First-principles data

Formula	Space group	System	Functional	Remark	Magnetic moment per atom [μB/atom]	experiment
tetragonal CoVSrP₂	I4̄m2	-	LDA	-	0.06	-
V2SnO6	P-31m	spins alternating (11-20) planes	HSE06	-	0.00	-
tetragonal EuHCl	P4/nmm	uniaxial [110] strain of +1%	HSE06	-	2.33	-
tetragonal AlNi₅Co	I4mm	-	GAM	-	0.59	-
monoclinic Ni₅Co	C2/m	-1% equibiaxial strain in (001)	GGA-PBEsol	-	0.78	-
SmPt2Zn2	P4/mmm	-	r²SCAN	-	1.16	-
tetragonal CrCu₂GeSe₄	I4̄2m	-	BLYP	-	0.48	-
orthorhombic Ni₂VSi₃	Fmmm	-	r²SCAN	-	0.16	-
Hg2Mn3Se4Te	Imm2	-	r²SCAN	-	1.50	-
trigonal Pt₂VSSe₅	P3m1	-	HSE12	-	0.12	-
cubic Mn₃Si	Fm3̄m	-	r²SCAN	doubtful: the run may have ended in a false, metastable or unconverged electronic or spin state	0.75	-
Ruddlesden–Popper V₂Sr₃O₇	I4/mmm	-	GGA-PBEsol	-	0.01	-
tetragonal FeSbO₄	I4₁md	-	GGA-PBEsol	-	0.00	-
tetragonal Pd₂MnTa	I4/mmm	-	r²SCAN	not the ground state	0.79	-
trigonal MnCa₂I₆	P3̄1m	1 GPa	MVS	-	0.56	-
rhombohedral Fe₆Si	R3̄m	FM	optPBE-vdW	-	1.75	-
tetragonal CuCoTi₂	I4/mmm	-	r²SCAN	-	0.28	-
tetragonal FeMo₄W₅	P4/mmm	-	r²SCAN	-	0.24	-
D019 Co₃Mo	-	-3% [11̄00] uniaxial strain, lateral dimensions fixed	LDA	-	0.00	-
triclinic C₁₄H₁₆Cu₂N₈S₄	P1̄	2 GPa	HSE06+D3(BJ)	doubtful: the cell isn't fully relaxed	0.05	-
cubic SnMnCu₂	Fm3̄m	noncoplanar tetrahedral spin state	HSE06	-	0.00	SnMnCu2 (Fm-3m): saturation moment per atom 1.02 μB
monoclinic Ni₆PtPd₃	Cm	Cm ordering, 36% unlike pairs	r²SCAN+rVV10	-	0.63	-
NdPt2Si2	I4/mmm	-	optB86b-vdW+U+SOC	-	0.62	-
triclinic C₁₄H₂₂CuN₄	P1̄	1 GPa	M06-SX	-	0.02	-
CuFeS2	I-4	+3% uniaxial strain along [001]	optB88-vdW	-	0.00	-
cubic Fe₃Ge	Fm3̄m	uniaxial [111] strain of +0.5%	MS2	-	1.50	unstrained Fe3Ge (Fm-3m): saturation moment per atom 1.323 μB (saturation magnetisation)
TiPd6Ge6	P6/mmm	-	HISS	-	0.15	-
triclinic Pt₃Co₃ReMn₂V₃	P1̄	+0.75% equibiaxial strain in (100)	r²SCAN	doubtful	0.60	-
ZrRu2N	P4/nmm	-	HSE12s	-	0.68	-
orthorhombic Co₂B	Pnma	-	r²SCAN	-	0.70	Co2B (I4/mcm): saturation moment per atom 0.5222 μB (single crystal, easy-axis spontaneous magnetization from Arrott-Belov plots)
orthorhombic NiLuO₃	Pnma	[010], [100] shear strain component = +2.25%	HSE12	-	0.20	-
monoclinic AlNiPt₂Co₂	C2/m	+3% [001] uniaxial strain, lateral dimensions fixed	r²SCAN	doubtful: the cells may be in different spin or electronic states, so their differences needn't come from the stated change	0.74	-